Ba2NiLi3Si2 (P3m1)
functional: PBEsol
remark: without LO-TO splitting
highest zone-center phonon: 468 cm-1

C3H3BrO2 (Cmc21)
functional: HSE06+D3
onset of strong absorption (10 per μm): 4.177 eV
reflectance at 589 nm: 7.942 %
refractive index at 589 nm: 1.785
extinction coefficient at 589 nm: 0.000
refractive index at 193 nm: 2.028
extinction coefficient at 193 nm: 0.116

tetragonal Al$_{2}$Ir$_{2}$Fe$_{2}$CrTi (P$\bar{4}$m2)
functional: SevenNet-l3i5 (machine-learned potential)
remark: not the ground state
shear modulus (Hill average): 69.78 GPa
Young's modulus (Hill average): 189.2 GPa
elastic constant C11: 327.9 GPa
elastic constant C12: 158.5 GPa
elastic constant C13: 192.8 GPa
elastic constant C33: 237.9 GPa

trigonal BiNiBaO$_{6}$ (P312)
functional: PBEsol
volume: 15.2 Å³/atom

trigonal CCrMo (P3m1)
functional: PET-OMat-S (machine-learned potential)
formation energy: -0.08 eV/atom

tetragonal Mo$_{2}$TiSiN$_{2}$ (P4mm), at the lattice parameters of CrMo$_{2}$SiN$_{2}$
functional: PBEsol
density of states within about 0.2 eV of the Fermi level: 0.843 states/eV per atom

trigonal Zn$_{2}$Rh$_{3}$As (P$\bar{3}$m1)
functional: r²SCAN
volume: 13.6 Å³/atom

orthorhombic InB$_{3}$PBi$_{3}$ (Pmm2)
functional: r²SCAN
density: 7.862 g/cm³
mean distance to the nearest neighbour: 2.287 Å
lattice constant a: 3.627 Å
lattice constant b: 8.645 Å
lattice constant c: 5.424 Å

tetragonal Ni$_{2}$HfSi$_{2}$ (I4/mmm), uniaxial [110] strain of +1%, laterally clamped
functional: HSE06
calculated band gap: 0.00 eV

Mg2HgZnTe4 (P3m1)
functional: PBEsol
onset of strong absorption (10 per μm): 2.233 eV
reflectance at 589 nm: 28.86 %
refractive index at 589 nm: 3.273
extinction coefficient at 589 nm: 0.381
refractive index at 193 nm: 1.345
extinction coefficient at 193 nm: 2.232

rhombohedral Ni$_{3}$Mg$_{2}$As (R$\bar{3}$m)
functional: vdW-DF2
density of states within about 0.2 eV of the Fermi level: 0.593 states/eV per atom

tetragonal CaBa$_{2}$F$_{6}$ (I4/mmm)
functional: HSE06
calculated smallest direct gap: 8.334 eV

rhombohedral Ni$_{4}$Ta (R$\bar{3}$m)
functional: r2SCAN+rVV10
formation energy: 0.19 eV/atom

gamma-ZrH, biaxially strained by -0.8% in the (001) plane
functional: rSCAN
volume: 13.0 Å³/atom
observed: unstrained ZrH (P42/mmc): volume 13.01 Å³/atom (diffraction)

monoclinic SnGe$_{5}$S$_{6}$ (P2/m)
functional: PET-OMat-S (machine-learned potential)
lowest optical phonon at the zone centre (negative if imaginary): -132.4 cm⁻¹

tetragonal RuV$_{7}$ (I4/mmm), ε_[001] = -4.5%, uniaxial
functional: r²SCAN
density of states within about 0.2 eV of the Fermi level: 0.951 states/eV per atom
energy relative to the unstrained cell: 20.07 meV/atom
uniaxial stress, positive in tension: -11.16 GPa